{"compound": "Co2MnSn", "space_group": "Fm-3m", "method": "r2SCANh", "remark": "in its own antiferromagnetic order", "net magnetic moment μ [Bohr magnetons per atom]": 0.00, "expt.": "saturation moment per atom 1.27 μB"}
{"compound": "Ce1 Pt1", "space_group": "Cmcm", "method": "PBEsol", "net magnetic moment μ [Bohr magnetons per atom]": 0.20}
{"compound": "Cl1 O1 V1", "space_group": "Pmmn", "method": "r2SCAN+rVV10", "remark": "in its own antiferromagnetic order", "net magnetic moment μ [Bohr magnetons per atom]": 0.00}
{"compound": "L21 Rh2MnSn", "method": "SCAN", "net magnetic moment μ [Bohr magnetons per atom]": 1.26, "expt.": "saturation moment per atom 0.775 μB (L21, spontaneous magnetisation at 4.2 or 5 K)"}
{"compound": "Cr1 O2 Pd1", "space_group": "R-3m", "method": "vdW-DF2", "remark": "in its own antiferromagnetic order", "net magnetic moment μ [Bohr magnetons per atom]": 0.00}
{"compound": "green phase BaDy2CuO5", "method": "r2SCAN+D3", "remark": "in its own antiferromagnetic order; 4f moments left out", "net magnetic moment μ [Bohr magnetons per atom]": 0.00}
{"compound": "Gd1 Pd3", "space_group": "Pm-3m", "method": "revPBE+D3", "remark": "in its own antiferromagnetic order", "net magnetic moment μ [Bohr magnetons per atom]": 0.00, "expt.": "saturation moment per atom 1.75 μB (cubic AuCu3 type, 1.8 K, isothermal magnetisation)"}
{"compound": "F3 Mn1 Na1", "space_group": "Pnma", "method": "PBE", "remark": "in its own antiferromagnetic order", "net magnetic moment μ [Bohr magnetons per atom]": 0.00}
{"compound": "Co1 Ga3", "space_group": "P4_2/mnm", "method": "PBE+D3", "net magnetic moment μ [Bohr magnetons per atom]": 0.00}
{"compound": "CoB", "space_group": "Pnma", "method": "rev-vdW-DF2", "net magnetic moment μ [Bohr magnetons per atom]": 0.00}
{"compound": "Co1 O3 Ti1", "space_group": "R-3", "method": "PBE+U", "remark": "in its own antiferromagnetic order", "net magnetic moment μ [Bohr magnetons per atom]": 0.00}
{"compound": "rutile CoF2", "method": "vdW-DF-cx", "remark": "in its own antiferromagnetic order", "net magnetic moment μ [Bohr magnetons per atom]": 0.00}
{"compound": "hexagonal VB2", "method": "r2SCAN-L", "net magnetic moment μ [Bohr magnetons per atom]": 0.00}
{"compound": "I5 La1 O16 V1", "space_group": "P2_1/c", "method": "PBEsol", "net magnetic moment μ [Bohr magnetons per atom]": 0.04}
{"compound": "C15 GdFe2", "space_group": "Fd-3m", "method": "BEEF-vdW", "net magnetic moment μ [Bohr magnetons per atom]": 1.13, "expt.": "saturation moment per atom 1.12 μB (C15)"}
{"compound": "Ni3 Si1", "space_group": "Pm-3m", "method": "PBE", "net magnetic moment μ [Bohr magnetons per atom]": 0.00}